DFT results

Ga₄PAs₃ in P4̄3m, no. 215 by r2SCAN meta-GGA => average volume per atom 22.1 A^3/atom
GaB₃As₃Sb in P3m1, no. 156 by optB88-vdW => average volume per atom 17.6 A^3/atom
GaAl₂N₃ in P6₃mc, no. 186 by r2SCAN0 => average volume per atom 10.6 A^3/atom
GaAuBi2 in R3m by vdW-DF => average volume per atom 36.5 A^3/atom
CaSiTeO₆ in P6̄c2, no. 188 by MACE-MPA-0 (machine-learned potential) => average volume per atom 12.4 A^3/atom
InPS₄ in I4̄, no. 82, +1% strain applied along the [001] axis by DFT (PBEsol) => average volume per atom 23.8 A^3/atom [lab value: unstrained InPS4 (I-4): volume 23.87 Å³/atom (diffraction)]
Sr2RhZn in Amm2 by DFT-LDA => average volume per atom 25.3 A^3/atom
Sr₂CdI₆ in P3̄1m, no. 162 by rVV10 => average volume per atom 42.4 A^3/atom
AgNCO in Cmcm, +0.8% biaxial strain in the (010) plane by r2SCAN+D4 => average volume per atom 14.9 A^3/atom
KGaGeS₄ in I4̄, no. 82 by MACE-MPA-0 (machine-learned potential) => average volume per atom 26.8 A^3/atom
cubic SrF2 in Fm-3m, started as fluorite by DFT (PBEsol) => average volume per atom 15.9 A^3/atom [lab value: volume 16.26 Å³/atom (diffraction)]
PdNiAgIn₂ in P3m1, no. 156, at p = 8 GPa by r2SCAN meta-GGA => average volume per atom 17.0 A^3/atom